{"compound": "YMnNbO6", "space_group": "P312", "method": "PBE+U", "lattice constant a [Å]": 5.143, "lattice constant c [Å]": 4.910}
{"compound": "BAl₃N₄", "space_group": "P4̄3m, cubic", "method": "DFT (PBEsol)", "calculated smallest direct gap [eV]": 3.236}
{"compound": "In₂AlSbAs₂", "space_group": "I4̄m2, tetragonal", "method": "DFT-LDA", "bulk modulus [GPa]": 57}
{"compound": "1T'-TaTe₂", "space_group": "C2/m, monoclinic", "method": "PBE+D3(BJ)", "density of states within about 0.4 eV of the Fermi level [states/eV per atom]": 0.373}
{"compound": "K₆Si₂O₇", "space_group": "P2₁/c, monoclinic", "system": "under biaxial strain of +3% in the (100) plane", "method": "CHGNet 0.3.0+D3(BJ) (machine-learned potential)", "volume [Å³ per atom]": 17.6, "experimental value": "unstrained K6Si2O7 (P21/c): volume 17.05 Å³/atom (diffraction)"}
{"compound": "TiTaNbC3", "space_group": "P3m1", "method": "vdW-DF", "calculated band gap [eV]": 0.00}
{"compound": "LuGaAl2O6", "space_group": "R3", "system": "-1.2% biaxial strain in the (10-10) plane", "method": "HSE06@PBE", "calculated band gap [eV]": 5.79}
{"compound": "TiSiO4", "space_group": "I41md", "method": "DFT (PBEsol)", "hole mass (harmonic mean over directions) [m_e]": 1.544}
{"compound": "MgZnBi₄O₁₂", "space_group": "Pm, monoclinic", "system": "under biaxial strain of -0.8% in the (001) plane", "method": "HSE03", "calculated smallest direct gap [eV]": 0.768}
{"compound": "InScSTe2", "system": "sheet", "method": "DFT (PBEsol)", "remark": "doubtful", "ionization potential [eV]": 4.95}
{"compound": "K₄Ni₇In₂", "space_group": "R3̄m, rhombohedral", "method": "DFT (PBE)", "energy of formation [eV per atom]": 0.38}
{"compound": "K₃TaNb₂O₉", "space_group": "Cm, monoclinic", "system": "under biaxial strain of +2% in the (100) plane", "method": "r2SCAN meta-GGA", "hole mass (harmonic mean over directions) [m_e]": 1.738}
{"compound": "InGaTe₂", "space_group": "I4cm, tetragonal", "method": "SCAN", "density of states within about 0.2 eV of the Fermi level [states/eV per atom]": 0.060}
{"compound": "ZrMoCN", "space_group": "R3m", "method": "DFT (PBE)", "density of states within about 0.2 eV of the Fermi level [states/eV per atom]": 0.389, "mean Fermi velocity [10⁵ m/s]": 4.828}
{"compound": "ZrSi7C8", "space_group": "P3m1", "method": "DFT (PBEsol)", "calculated band gap [eV]": 0.81}
{"compound": "LuTiSi₂O₇", "space_group": "C2/c, monoclinic", "method": "HSE06 hybrid DFT", "net moment [μB per atom]": 0.09}
{"compound": "Ga4TeSeS2", "space_group": "P3m1", "system": "+0.5% biaxial strain in the (0001) plane", "method": "rVV10", "lowest optical phonon at the zone centre (negative if imaginary) [cm⁻¹]": 20.57}
{"compound": "Hf₃VS₈", "space_group": "P2/m, monoclinic", "system": "[010] axis strained uniaxially by +2%", "method": "PBE+D3(BJ)", "density of states within about 0.4 eV of the Fermi level [states/eV per atom]": 0.299, "spin polarisation near the Fermi level [%]": 79.18, "largest spin moment on one atom [μB]": 1.092, "energy relative to the unstrained cell [meV/atom]": 3.246, "uniaxial stress, positive in tension [GPa]": 2.372}
{"compound": "TaN", "space_group": "P63mc", "method": "optB88-vdW", "density of states within about 0.2 eV of the Fermi level [states/eV per atom]": 0.224}
{"compound": "In₂Ga₂AsP₃", "space_group": "Imm2, orthorhombic", "system": "at 0.5 GPa", "method": "vdW-DF-cx", "volume [Å³ per atom]": 21.1}
{"compound": "TiSe2", "system": "sheet, -3% biaxial strain in its plane", "method": "PET-MAD-S 1.6 (machine-learned potential)", "remark": "without LO-TO splitting", "top optical phonon [cm⁻¹]": 333}
{"compound": "GeSSe", "system": "sheet, on the lattice of SnSSe", "method": "DFT (PBE)", "remark": "doubtful", "ionization potential [eV]": 6.33}
{"compound": "CsYHf₂O₆", "space_group": "P4/mmm, tetragonal", "method": "DFT (PBE)", "calculated band gap [eV]": 2.92}
{"compound": "InGaAs₂", "space_group": "P3m1, trigonal", "method": "DFT-LDA", "remark": "without LO-TO splitting", "top optical phonon [cm⁻¹]": 252}
{"compound": "Al₄TeSe₂S", "space_group": "P3m1, trigonal", "method": "PET-MAD-S 1.6+D3(BJ) (machine-learned potential)", "bulk modulus [GPa]": 27}
{"compound": "B3 MgSe", "method": "DFT (PBEsol)", "Poisson's ratio (Hill average)": 0.358, "longitudinal speed of sound in a polycrystal [km/s]": 4.558, "transverse speed of sound in a polycrystal [km/s]": 2.144, "elastic Debye temperature [K]": 242.1}
{"compound": "GeSi₃O₈", "space_group": "Pmmm, orthorhombic", "method": "DFT (PBEsol)", "mean electron mass [electron masses]": 0.42}
{"compound": "W₄VN₅", "space_group": "I4/m, tetragonal", "method": "r2SCAN meta-GGA", "calculated band gap [eV]": 0.00}
{"compound": "MgCd₂ZnO₄", "space_group": "Pm, monoclinic", "method": "RPBE", "energy of formation [eV per atom]": -1.58}
{"compound": "MgCdSn2Se4", "space_group": "Cmmm", "system": "-1.6% uniaxial strain along [001]", "method": "PBE+D3(BJ)", "density of states within about 0.2 eV of the Fermi level [states/eV per atom]": 0.146}
{"compound": "gamma-Mg₂SiO₄", "system": "under biaxial strain of -1% in the (001) plane", "method": "DFT (PBE)", "mean electron mass [electron masses]": 0.39}
{"compound": "TiWTaC3", "space_group": "C2/c", "method": "PW91", "remark": "doubtful: it includes the strain energy of another functional's geometry", "energy relative to the Imm2 order [meV/atom]": -0.729}